Calculated properties

At the PET-OMat-S (machine-learned potential) level, a neutral N vacancy (site 4 of 4) in Sc5InN6 (P2/m) (24-atom cell, from the pure elements) shows an E_f of 3.92 eV.

At the PBE level, Ga_P× in ordered Al₀.₅Ga₀.₅P (P4̄m2) (calculated in a cell of 32 atoms) (remark: doubtful) shows a total spin moment per cell of 1.921 μ_B.

At the r2SCAN level, YTiSi(100) (P4/nmm) (4.0-Å-thick slab) shows a vacuum work function of 3.17 eV.

At the PBE+D3 level, a sheet of In2GaSe2S (Cm) (2 layers) (remark: doubtful) shows an electron affinity (EA) of 4.44 eV.

According to LDA, Bi_W (site 3 of 3) in TaW₃S₈ (Pmm2) (1 of 6 replaced) has a density of states within about 0.4 eV of the Fermi energy of 0.373 states/eV per atom.

At the rev-vdW-DF2 level, Sb_S (next to 1 Mo and 2 W) in WMoSSe₃ (Cm) (1 of 4 replaced) (remark: doubtful: it includes the strain energy of another functional's geometry) shows a substitution energy of 2.96 eV.

At the PET-MAD-S 1.6 (machine-learned potential) level, a neutral Mo vacancy in TiMoSe2Te2 (P-6m2) (24-atom cell, from the pure elements) (remark: doubtful: it includes the strain energy of another functional's geometry) shows an E_f of 4.82 eV.

At the PBE level, Sr₄HfZr₃O₁₂ (P4/m) (remark: doubtful: it includes the strain energy of another functional's geometry) shows an energy relative to the composition-weighted average of SrHfO₃ and SrZrO₃ in their I4/mcm forms of 0.456 meV atom⁻¹.

According to PBE, AgInSn(112̄0) (P3m1) (8.5-Å-thick slab) has a density of states within about 0.2 eV of the Fermi energy of 0.519 states/eV per atom.

At the PBE level, the (101) surface of Mg2Zn (I4/mmm) (6.2 Å film) (remark: doubtful) shows a density of states within about 0.2 eV of the Fermi energy of 0.379 states/eV per atom.

According to LDA, Ti₄CN₃ (Pmmm) has a density of states within about 0.4 eV of the Fermi energy of 0.356 states/eV per atom.

At the PBEsol level, zinc-blende mercuric telluride shows an average volume per atom of 34.6 Å³/atom. Measurements on it find a volume of 34.01 Å³/atom (diffraction).

According to PBE, TiTa₂W₃ (P2/m) has a density of states within about 0.2 eV of the Fermi energy of 0.995 states/eV per atom.

According to rev-vdW-DF2, a two-dimensional structure of ordered SnS₀.₅Se₀.₅ (Amm2) (3-layer) (remark: doubtful) has an electron affinity (EA) of 3.93 eV.

At the r2SCAN level, Na₂PdC₂(112̄0) (P3̄m1) (8.9-Å-thick slab) shows an electron affinity (EA) of 2.91 eV.

At the optB88-vdW level, anosovite-type tritantalum pentanitride(001) (5.1-Å-thick slab) (remark: doubtful: it includes the strain energy of another functional's geometry) shows a specific surface energy of 2.03 J/m².

According to EAM (force field), the (010) surface of FeCu4Al5 (C2/m) (4.0 Å film) has a specific surface energy of 1.22 J/m².

At the PBE level, the (10-10) surface of InGaS3 (R32) (7.4 Å film) shows an ionization potential (IP) of 6.27 eV.

According to r2SCAN, the (110) surface of Ca3CdO4 (P4/mmm) (9.5 Å film) has a calculated smallest valence-to-conduction band gap at the same k-point of 2.740 eV.

According to PBE0@PBE, the (001) surface of rutile SnO2 (P42/mnm) (4.8 Å film) has an ionization potential (IP) of 8.01 eV. In the lab, SnO2 (rutile, P42/mnm) shows an ionisation energy of 8.5 eV.

According to r2SCAN+rVV10, ordered PbS₀.₂₅Se₀.₇₅(110) (P4/mmm) (6.0-Å-thick slab) has an electron affinity (EA) of 2.85 eV.

At the PBE level, V_Si× (site 1 of 3) in MoSi₃C₄ (P3m1) (32-atom host supercell, chemical potentials taken from the elemental phases) shows an E_f of 6.39 eV.

At the PET-OMAD-S (machine-learned potential) level, AlInGa₂S₆ (R3) shows a ΔHf of -0.69 eV per atom.

At the PBE level, Sn_As in K₂GeAs₂ (C2/c) (1 of 12 replaced) shows an a of 9.797 Å, a b lattice parameter of 13.62 Å, a cell length c of 6.716 Å, a mean dopant–neighbour distance over the 2 closest atoms of 2.709 Å and a relative change in mean atomic volume of 2.127 %.

At the LDA level, the (100) surface of Li3PS2Se2 (P-421m) (6.2 Å film) (remark: doubtful: it includes the strain energy of another functional's geometry) shows a specific surface energy of 0.38 J/m².

At the PBE0 level, TiSnGe₂O₈ (Cmmm) shows a calculated largest energy gap near the Fermi level of 4.249 eV and a calculated E_LUMO − E_HOMO of 4.249 eV.

At the PBE0@PBE level, a sheet of In4Al3GaSe4Te4 (remark: doubtful) shows an electron affinity (EA) of 4.03 eV.

At the PBEsol level, Sb_Si in ordered Sn₀.₈₇₅Si₀.₁₂₅ (P4̄3m) (1 of 4 replaced) shows a substitution energy of -0.14 eV.

According to PBE, Ba₂SrCdFe₂O₆ (C2/m) has an average volume per atom of 15.8 Å³/atom.

At the LDA level, a sheet of Mo2SeTe3 (P21/m) (1 layer) (remark: doubtful) shows an electron affinity (EA) of 4.04 eV.

At the SevenNet-0 (machine-learned potential) level, NaLiZn₃Te₄ (P4̄3m) shows an energy relative to the composition-weighted average of Na₂Zn₃Te₄ and Li₂Zn₃Te₄ in their P4̄3m forms of 20.89 meV atom⁻¹.

At the PBEsol level, Naᵢ× in α-NaH₂N (calculated in a cell of 32 atoms) shows a calculated largest energy gap near the Fermi level of 1.616 eV and a calculated E_LUMO − E_HOMO of 0.000 eV.